Simulation summary

monoclinic GeO7SiY2 (Cm, No. 8), biaxial ε∥ = -1.5%, (010) plane by PBE → longest Ge bond length in the first coordination shell 1.761 Å, out-of-plane strain ε⊥ for the (010) orientation 1.670 %
tetragonal ordered Hf0.5Ti0.5N (P4/mmm, No. 123), +1.2% [100]/[001] shear strain by PBEsol → average DOS within approximately ±0.2 eV of the Fermi level 0.400 states/eV per atom, Fermi-surface average of vF 7.522 10⁵ m/s
tetragonal P2Ru2Y (I4/mmm, No. 139) by r2SCAN → a-axis length 4.032 Å, length of lattice vector c 9.570 Å, calculated density 7.535 g/cm3, average distance from each atom to its closest neighbor 2.490 Å, distance from ruthenium to the closest atom in its first coordination shell 2.339 Å, longest Ru bond length in the first coordination shell 2.339 Å
monoclinic Te (tellurium) (C2/m, No. 12) by PBEsol → calculated density 6.793 g/cm3, average distance from each atom to its closest neighbor 3.144 Å, a-axis length 4.415 Å, b lattice parameter 4.502 Å, length of lattice vector c 3.144 Å, conventional unit cell angle β 93.46 °; vs expt.: Te (A8, P3121): density 6.235 g/cm³ (293 K)
hcp zinc metal (P63/mmc, No. 194) by PBEsol → volume per atom 14 A^3/atom; vs expt.: volume 15.21 Å³/atom (diffraction)
SeTeV, atomically thin sheet, in-plane εxx = εyy = +1% by AM05 → electron affinity χ 5.1 eV
δ-tungsten mononitride, biaxial ε∥ = +2%, (0001) plane by WC → volume per atom 10 A^3/atom; vs expt.: unstrained WN (P-6m2): volume 10.23 Å³/atom (diffraction)
tetragonal ClMgN3Zr2 (P4/mmm, No. 123) by MACE-MPA-0 (machine-learned potential) → incompressibility 151 GPa
orthorhombic Ni3P4Ru3 (Pmm2, No. 25), +1.6% [001] uniaxial strain, lateral dimensions fixed by PBE → average distance from each atom to its closest neighbor 2.271 Å, distance from phosphorus to the closest atom in its first coordination shell 2.208 Å, longest P bond length in the first coordination shell 2.593 Å
AsI6Sb, atomically thin sheet by HSE06 → calculated band gap 2.7 eV
tetragonal ordered YSc0.5In0.5N2 (I-4m2, No. 119), biaxial ε∥ = +1.5%, (001) plane by PBE → a-axis length 4.865 Å, length of lattice vector c 9.366 Å, calculated density 5.898 g/cm3, average distance from each atom to its closest neighbor 2.317 Å, distance from nitrogen to the closest atom in its first coordination shell 2.247 Å, longest N bond length in the first coordination shell 2.436 Å
monoclinic Hf2MoN6Ti3 (Cm, No. 8) by PBEsol → calculated band gap 0.0 eV
monoclinic CrPS4 (chromium phosphorus tetrasulfide) (C2/m, No. 12), biaxial ε∥ = -2.25%, (001) plane by LDA → highest spin magnetic moment among all atomic sites 2.985 μ_B, ΔE vs. the undeformed cell 8.496 meV per atom, ⟨σ∥⟩ (tension positive) -3.270 GPa; vs expt.: CrPS4 (C2/m): ordered moment 2.8 μB (for Cr, give or take 0.1, at 3 K, by neutron diffraction, on a powder)
rock-salt LaAs (Fm-3m) by PBEsol → isotropic shear modulus μ (Hill approximation) 42.38 GPa, Hill-averaged Young's modulus 106.2 GPa, elastic tensor component C11 170.0 GPa, elastic tensor component C12 22.33 GPa, elastic tensor component C44 28.72 GPa
cubic AlCoMnSi (F-43m, No. 216), uniaxial strain ∥ [111]: +1.5% by optB88-vdW → Fermi-surface average of vF 3.250 10⁵ m/s, ΔE vs. the undeformed cell 2.046 meV per atom, axial stress under uniaxial loading (tensile positive) 3.848 GPa
monoclinic GaN4Sc2Y (Cm, No. 8) by PET-MAD-S 1.6 (machine-learned potential) → lowest optical-branch frequency at the BZ center (negative for an imaginary mode) 93.19 cm-1
tetragonal Hf2NbO8V (I-4, No. 82) by AM05 → calculated band gap 0.0 eV
monoclinic GeNi3PdSi3 (Pm, No. 6), uniaxial strain ∥ [010]: -2% by PBE → average DOS within approximately ±0.2 eV of the Fermi level 0.338 states/eV per atom, ΔE vs. the undeformed cell 0.915 meV per atom, axial stress under uniaxial loading (tensile positive) -0.828 GPa
zinc-blende carborundum by LAK → calculated direct band gap 5.530 eV; vs expt.: smallest direct gap 6.0 eV (cubic, 300 K)
hexagonal LiCl (lithium chloride) (P63mc, No. 186), (0001) biaxial strain, ε∥ = -2.4%, ε⊥ = 0 by GW (G₀W₀@LDA) → calculated direct band gap 9.095 eV; vs expt.: unstrained LiCl (Fm-3m): band gap 9.4 eV
Cs2SrV4O12 (P4/mmm), -1.5% uniaxial strain along [001] by AM05 → CBM effective mass 2.30 m₀
CaMnCO5 (Cm) by r2SCAN → magnetic moment 0.4 Bohr magnetons per atom
ZrSn2S6, sheet, on the lattice of ZrSn2Se6 by LDA → average distance from each atom to its closest neighbor 2.564 Å, thickness between the outermost atoms 2.814 Å, mean bond length between the S site and its 3 nearest neighbours 2.579 Å
tetragonal CdKSb (P4/nmm, No. 129) by r2SCAN+D4 → incompressibility 27 GPa